{"formula": "L10 CoPt", "xc": "r2SCAN+rVV10", "density of states within about 0.2 eV of the Fermi level [states/eV per atom]": 0.788, "mean Fermi velocity [10⁵ m/s]": 4.441, "spin polarisation near the Fermi level [%]": -62.65, "largest spin moment on one atom [μB]": 2.160, "experiment": "ordered moment 1.7 μB (for Co, on a powder)"}
{"formula": "NbP (niobium phosphide)", "sg": "P6̄m2", "xc": "RPBE", "density of states within about 0.2 eV of the Fermi level [states/eV per atom]": 0.251, "mean Fermi velocity [10⁵ m/s]": 3.174}
{"formula": "In₃Pb", "sg": "Cmmm", "case": "lattice parameters set to In₃Ga values", "xc": "DFT (PBE)", "density of states within about 0.2 eV of the Fermi level [states/eV per atom]": 0.414, "mean Fermi velocity [10⁵ m/s]": 11.48}
{"formula": "RuMo2Al", "sg": "Fm-3m", "xc": "r2SCAN meta-GGA", "density of states within about 0.2 eV of the Fermi level [states/eV per atom]": 1.208, "mean Fermi velocity [10⁵ m/s]": 3.467}
{"formula": "Ir₂Pd", "sg": "I4/mmm", "case": "-3% [001] uniaxial strain", "xc": "DFT (PBE)", "density of states within about 0.2 eV of the Fermi level [states/eV per atom]": 1.261, "energy relative to the unstrained cell [meV/atom]": 10.36, "uniaxial stress, positive in tension [GPa]": -7.797}
{"formula": "FeSe", "sg": "P4/nmm", "xc": "r2SCAN+rVV10", "remark": "doubtful", "density of states within about 0.2 eV of the Fermi level [states/eV per atom]": 0.666, "mean Fermi velocity [10⁵ m/s]": 2.631}
{"formula": "Ta2MoSi6", "sg": "C222", "xc": "DFT (PBE)", "density of states within about 0.2 eV of the Fermi level [states/eV per atom]": 0.313}
{"formula": "CsCl-type iron monosilicide", "xc": "DFT (PBE)", "remark": "doubtful", "density of states within about 0.2 eV of the Fermi level [states/eV per atom]": 0.224}